PET-OMat-S (machine-learned potential) run on ordered MnAs0.5P0.5 (P2_1/c, No. 14), m/n superlattice, m = 2, n = 2 finished: polycrystalline shear modulus in the Voigt-Reuss-Hill approximation = 94.75 GPa, Young's modulus (Voigt–Reuss–Hill average) = 236.5 GPa, Poisson's ratio (Voigt–Reuss–Hill average) = 0.248, longitudinal wave speed c_L in a polycrystal = 6.431 km s⁻¹, S-wave velocity of the polycrystalline material = 3.723 km s⁻¹, Θ_D (elastic) = 521.8 K
PET-OMat-S (machine-learned potential) run on Al2 Cu1 Ni1 (P4/mmm, No. 123) finished: polycrystalline shear modulus in the Voigt-Reuss-Hill approximation = 55.76 GPa, Young's modulus (Voigt–Reuss–Hill average) = 147.3 GPa, c11 = 170.2 GPa, c12 = 123.0 GPa, c13 = 121.2 GPa, c33 = 162.9 GPa
MACE-MPA-0 (machine-learned potential) run on Al2 As3 Ga1 In3 Sb3 (Pm, No. 6), m/n superlattice, m = 2, n = 2 finished: polycrystalline shear modulus in the Voigt-Reuss-Hill approximation = 22.23 GPa, Young's modulus (Voigt–Reuss–Hill average) = 58.05 GPa, Poisson's ratio (Voigt–Reuss–Hill average) = 0.306, hardness (Vickers, empirical estimate) = 3.357 GPa, longitudinal wave speed c_L in a polycrystal = 3.999 km s⁻¹, S-wave velocity of the polycrystalline material = 2.116 km s⁻¹
MACE-MPA-0 (machine-learned potential) run on Al1 Ga1 Hg1 S4 (I-4, No. 82), m/n superlattice, m = 1, n = 1 finished: polycrystalline shear modulus in the Voigt-Reuss-Hill approximation = 21.76 GPa, Young's modulus (Voigt–Reuss–Hill average) = 55.23 GPa, c11 = 59.20 GPa, c12 = 26.56 GPa, c13 = 33.41 GPa, c33 = 53.85 GPa
SevenNet-0 (machine-learned potential) run on Co2 Ge1 Ni1 Pd1 Si3 (Pm, No. 6), m/n superlattice, m = 1, n = 1 finished: polycrystalline shear modulus in the Voigt-Reuss-Hill approximation = 47.72 GPa, Young's modulus (Voigt–Reuss–Hill average) = 130.5 GPa, maximum phonon frequency at Γ (simulation cell) = 390.1 cm^-1
PET-OMat-S (machine-learned potential) run on ordered Mo3Si0.5Ge0.5 (Pm-3, No. 200), m/n superlattice, m = 1, n = 1 finished: polycrystalline shear modulus in the Voigt-Reuss-Hill approximation = 117.0 GPa, Young's modulus (Voigt–Reuss–Hill average) = 301.0 GPa, maximum phonon frequency at Γ (simulation cell) = 307.5 cm^-1, Poisson's ratio (Voigt–Reuss–Hill average) = 0.286, longitudinal wave speed c_L in a polycrystal = 6.451 km s⁻¹, S-wave velocity of the polycrystalline material = 3.533 km s⁻¹
MACE-MPA-0 (machine-learned potential) run on Co1 Hf1 P1 Zr1 (Pm, No. 6), m/n superlattice, m = 1, n = 1 finished: polycrystalline shear modulus in the Voigt-Reuss-Hill approximation = 66.60 GPa, Young's modulus (Voigt–Reuss–Hill average) = 172.3 GPa, maximum phonon frequency at Γ (simulation cell) = 298.8 cm^-1, Poisson's ratio (Voigt–Reuss–Hill average) = 0.293, longitudinal wave speed c_L in a polycrystal = 4.984 km s⁻¹, S-wave velocity of the polycrystalline material = 2.695 km s⁻¹
SevenNet-0 (machine-learned potential) run on Ag2 Co1 Cu4 Ni1 (P4/nmm, No. 129), m/n superlattice, m = 2, n = 2 finished: polycrystalline shear modulus in the Voigt-Reuss-Hill approximation = 26.96 GPa, Young's modulus (Voigt–Reuss–Hill average) = 75.41 GPa
PET-MAD-S 1.6 (machine-learned potential) run on F2 Nb1 S1 (P4/mmm, No. 123) finished: polycrystalline shear modulus in the Voigt-Reuss-Hill approximation = 42.18 GPa, Young's modulus (Voigt–Reuss–Hill average) = 111.6 GPa, c11 = 246.5 GPa, c12 = 24.56 GPa, c13 = 18.16 GPa, c33 = 339.3 GPa
MACE-MPA-0 (machine-learned potential) run on AgAuCu2Sn2 (P4/mmm), 2 + 2 superlattice finished: polycrystalline shear modulus in the Voigt-Reuss-Hill approximation = 17.36 GPa, Young's modulus (Voigt–Reuss–Hill average) = 48.20 GPa, Poisson's ratio (Voigt–Reuss–Hill average) = 0.388, longitudinal wave speed c_L in a polycrystal = 3.109 km s⁻¹, S-wave velocity of the polycrystalline material = 1.329 km s⁻¹, Θ_D (elastic) = 168.0 K
PET-MAD-S 1.6 (machine-learned potential) run on PdPtCd4Zn2 (Pmm2), 1 + 1 superlattice finished: polycrystalline shear modulus in the Voigt-Reuss-Hill approximation = 21.98 GPa, Young's modulus (Voigt–Reuss–Hill average) = 61.22 GPa
PET-OMAD-S (machine-learned potential) run on K2CdPbPSb (Pc), 2 + 2 superlattice finished: polycrystalline shear modulus in the Voigt-Reuss-Hill approximation = 10.44 GPa, Young's modulus (Voigt–Reuss–Hill average) = 26.67 GPa, Poisson's ratio (Voigt–Reuss–Hill average) = 0.277, longitudinal wave speed c_L in a polycrystal = 2.751 km s⁻¹, S-wave velocity of the polycrystalline material = 1.527 km s⁻¹, Θ_D (elastic) = 156.3 K
PET-OMat-S (machine-learned potential) run on B2 Fe1 Mn1 (Pmn2_1, No. 31) finished: polycrystalline shear modulus in the Voigt-Reuss-Hill approximation = 154.2 GPa, Young's modulus (Voigt–Reuss–Hill average) = 381.9 GPa, maximum phonon frequency at Γ (simulation cell) = 749.8 cm^-1, Poisson's ratio (Voigt–Reuss–Hill average) = 0.238, longitudinal wave speed c_L in a polycrystal = 8.175 km s⁻¹, S-wave velocity of the polycrystalline material = 4.793 km s⁻¹
MACE-MPA-0 (machine-learned potential) run on HfTiCN (P3m1), 1 + 1 superlattice finished: polycrystalline shear modulus in the Voigt-Reuss-Hill approximation = 132.0 GPa, Young's modulus (Voigt–Reuss–Hill average) = 332.8 GPa, maximum phonon frequency at Γ (simulation cell) = 629.5 cm^-1, Poisson's ratio (Voigt–Reuss–Hill average) = 0.260, longitudinal wave speed c_L in a polycrystal = 6.577 km s⁻¹, S-wave velocity of the polycrystalline material = 3.745 km s⁻¹; vs expt.: HfTiCN (alloy, Fm-3m): Poisson's ratio 0.21 (sound velocity)
PET-OMAD-S (machine-learned potential) run on Hf5 Nb1 (Cm, No. 8) finished: polycrystalline shear modulus in the Voigt-Reuss-Hill approximation = 28.77 GPa, Young's modulus (Voigt–Reuss–Hill average) = 79.00 GPa, maximum phonon frequency at Γ (simulation cell) = 148.1 cm^-1
MACE-MPA-0 (machine-learned potential) run on MgCu2Sn (P63/mmc) finished: polycrystalline shear modulus in the Voigt-Reuss-Hill approximation = 20.69 GPa, Young's modulus (Voigt–Reuss–Hill average) = 56.56 GPa, c11 = 102.3 GPa, c12 = 68.37 GPa, c13 = 34.97 GPa, c33 = 155.5 GPa